| formula | symmetry | system | method | remark | theoretical energy gap [eV] | experiment |
|---|---|---|---|---|---|---|
| ordered Ga0.25Al0.75As0.75Sb0.25 | Pmm2 | - | HSE06 | - | 1.6 | - |
| Zr3Te5Se | R3 | on the lattice of Pt3Te5Se | rVV10 | - | 0.0 | - |
| CaCdSe2 | R-3m | - | MS2 | - | 2.1 | - |
| ordered MgSe0.25Te0.75 | I-42m | (001) plane strained biaxially by +1.6%, remaining dimensions unchanged | evGW@r2SCAN | - | 3.9 | - |
| ZrZnCu2Se4 | I-42m | - | r²SCAN | - | 1.0 | - |
| Ga5InBAs7 | R3m | - | HISS | - | 0.4 | - |
| BiRbSeTe | R3m | same cell size and shape as RbBiSTe | r2SCAN+rVV10 | - | 1.6 | - |
| PoAlGaSe4 | I-4 | - | r²SCAN | - | 1.7 | - |
| ScRbGeBr6 | P312 | - | HSE06 | - | 3.9 | - |
| AlCo2FeC | P4/mmm | -1% isotropic strain within the (100) plane | PBEsol+DMFT | - | 0.0 | - |
| ScZn2SbO6 | R3 | - | HSE06 | - | 4.5 | - |
| Bi2AgPt | P-3m1 | - | HSE06 | - | 0.0 | - |
| TiV2 | Cmmm | - | HSE06 | - | 0.0 | - |
| BiTaNa2O6 | R3 | +0.8% isotropic strain within the (0001) plane | r²SCAN | - | 1.7 | - |
| Bi3YO2S4 | Cm | - | r²SCAN | - | 1.8 | - |
| SnCo2Y | I4/mmm | same cell size and shape as YRh2Sn | r2SCAN+rVV10 | - | 0.0 | - |
| InV2 | I4/mmm | - | TPSS | - | 0.0 | - |
| VInO2 | R-3m | - | HSE03 | - | 0.0 | - |
| Hg2Cd3MgSe6 | P3m1 | - | N12 | doubtful: the gap is so narrow that the bands may be crossed or inverted | 0.1 | - |
| Fe3MoSi2 | P4/mmm | +1.6% [001] uniaxial strain, lateral dimensions fixed | HISS | - | 0.0 | - |
| HgAg2SiO4 | Pmn21 | - | LC-ωPBE | - | 6.7 | - |
| chalcopyrite AGS | I-42d | +2.4% uniaxial strain parallel to [110] | HSE06 | - | 2.2 | unstrained AgGaS2 (chalcopyrite, I-42d): band gap = 2.64 eV |
| VTaSr3O8 | R3m | - | HISS | - | 6.4 | - |
| ZnCd2Se3 | I-4m2 | 1.5 GPa | LDA | - | 0.5 | ZnCd2Se3 (alloy, P63mc) at ambient pressure: band gap = 1.99 eV (295 K, photoluminescence) |